{"formula": "Hf3ZrC2N2", "sg": "R3m", "case": "neutral missing Hf atom (v_Hf) (site 3 of 3), 32-atom cell, chemical potentials of the pure elements", "xc": "DFT-HSE06", "remark": "doubtful: it includes the strain energy of another functional's geometry", "ΔE_f [eV]": 5.66}
{"formula": "Fe2CoNi", "sg": "R3m", "xc": "MACE-MPA-0 (machine-learned potential)", "lowest zone-center optical phonon frequency (negative if imaginary) [cm⁻¹]": 73.47}
{"formula": "silver nickelate (AgNiO2)", "sg": "C2/m", "case": "(100) surface plane, 10.4 Å thick film", "xc": "DFT-PBEsol", "remark": "doubtful", "workfunction [eV]": 5.29}
{"formula": "SiBiTe3", "case": "Ge-on-Bi substitution (Ge_Bi) in a sheet, 1 in every 6 substituted", "xc": "DFT-r2SCAN", "lattice parameter a [Å]": 7.269, "separation of the outermost nuclei along the surface normal [Å]": 4.027, "⟨d_NN⟩ (dopant site, 6-fold coordination) [Å]": 2.986, "areal strain based on area per atom [%]": -1.786}
{"formula": "Mo3VS6Se2", "sg": "Imm2", "xc": "GFN1-xTB (tight binding)", "remark": "doubtful: it relaxed to a cell whose proportions differ from the given one's by over 8%", "DOS within ~0.4 eV of E_F [states/eV per atom]": 0.637}
{"formula": "NbW4Mo", "sg": "C2/m", "case": "(100) surface plane, 15.5 Å thick film", "xc": "DFT-r2SCAN", "mean nearest-neighbour (NN) spacing [Å]": 2.662, "film thickness measured between the outermost atomic centers [Å]": 13.97, "minimum atomic pair distance r_min [Å]": 2.536}
{"formula": "Ga3Al2N2P3", "sg": "I-4m2", "case": "neutral N-on-P antisite (next to 4 Al), 50-atom cell, from the pure elements", "xc": "rVV10", "remark": "doubtful: it includes the strain energy of another functional's geometry", "ΔE_f [eV]": -1.85}
{"formula": "WMoAs2Br2", "sg": "P3m1", "case": "Se substituting for Br (next to 3 Mo), 1 in 8", "xc": "HSE06+D3(BJ)", "calculated largest spacing between adjacent energy levels near the Fermi level [eV]": 0.565, "calculated electronic gap between occupied and empty levels [eV]": 0.000}
{"formula": "TiMoSi", "sg": "Pnma", "case": "(001) surface plane, 4.0 Å thick film", "xc": "DFT-HSE06", "workfunction [eV]": 4.56}
{"formula": "PtPdIn", "sg": "C2/m", "xc": "DFT-r2SCAN", "lattice parameter a [Å]": 8.757, "lattice parameter b [Å]": 4.129, "c [Å]": 5.670, "density ρ [g/cm3]": 13.88, "mean nearest-neighbour (NN) spacing [Å]": 2.771, "∠(a, c) of the conventional cell [°]": 103.7}
{"formula": "Ga7AlP2Sb6", "sg": "Cm", "case": "Sn-on-Ga substitution (Sn_Ga) (site 4 of 7), 1 in every 21 substituted", "xc": "DFT-HSE06", "calculated electronic gap between occupied and empty levels [eV]": 0.000}
{"formula": "AgBi2Se3Cl", "sg": "P21/m", "xc": "DFT-r2SCAN", "lattice parameter a [Å]": 8.125, "lattice parameter b [Å]": 4.136, "c [Å]": 11.18, "observed": "a = 7.974, b = 4.107, c = 11.135 Å (X-ray diffraction, on the paper's own axes)"}
{"formula": "MgAg2GeO4", "sg": "I-4", "case": "(100) surface plane, 12.5 Å thick film", "xc": "DFT-HSE06", "remark": "doubtful: it includes the strain energy of another functional's geometry", "surface energy per unit area [J/m2]": 0.97}
{"formula": "TaMoS3Te", "sg": "P2/m", "case": "W substituting for Mo, 1 in 4", "xc": "vdW-DF", "DOS within ~0.4 eV of E_F [states/eV per atom]": 0.485}
{"formula": "V4O9N", "sg": "P1", "case": "middle pair", "xc": "OFR2", "remark": "doubtful: it includes the strain energy of another functional's geometry", "defect pairing energy (negative when pairing is favourable) [eV]": -3.148}
{"formula": "RuIr4", "sg": "I4/m", "case": "(110) surface plane, 12.8 Å thick film", "xc": "DFT-r2SCAN", "surface energy per unit area [J/m2]": 3.45}
{"formula": "Sc3MnAl3Si2", "sg": "P-62m", "case": "(10-10) surface plane, 17.1 Å thick film", "xc": "DFT-r2SCAN", "remark": "not the ground state", "mean nearest-neighbour (NN) spacing [Å]": 2.624, "film thickness measured between the outermost atomic centers [Å]": 15.96, "minimum atomic pair distance r_min [Å]": 2.539}
{"formula": "NbFeP", "sg": "Pnma", "xc": "DFT-HSE06", "enthalpy of formation [eV atom⁻¹]": -0.59}
{"formula": "InGa2BAs4", "sg": "R3m", "case": "(11-20) surface plane, 5.9 Å thick film", "xc": "r²SCAN+D3(BJ)", "calculated VBM–CBM gap [eV]": 0.36}
{"formula": "ScCu4ZnAl2", "sg": "P4/mmm", "case": "Si-on-Al substitution (Si_Al) (8-fold site), 1 in every 8 substituted", "xc": "vdW-DF-cx", "DOS within ~0.4 eV of E_F [states/eV per atom]": 0.389}
{"formula": "ZnIn2S4", "sg": "P63mc", "case": "sheet, 2 layers", "xc": "rev-vdW-DF2", "remark": "doubtful", "workfunction [eV]": 7.01}
{"formula": "SrLaRh2N2", "sg": "P-4m2", "case": "O-on-N substitution (O_N), 1 in every 8 substituted", "xc": "DFT-HSE06", "substitution energy E_sub [eV]": -2.08}
{"formula": "MgZnO2", "sg": "P-4m2", "case": "(100) surface plane, 4.9 Å thick film", "xc": "DFT (LDA)", "ionization potential (IP) [eV]": 5.65}
{"formula": "V9Ir", "sg": "C2/m", "xc": "DFT-PBEsol", "bulk modulus [GPa]": 222}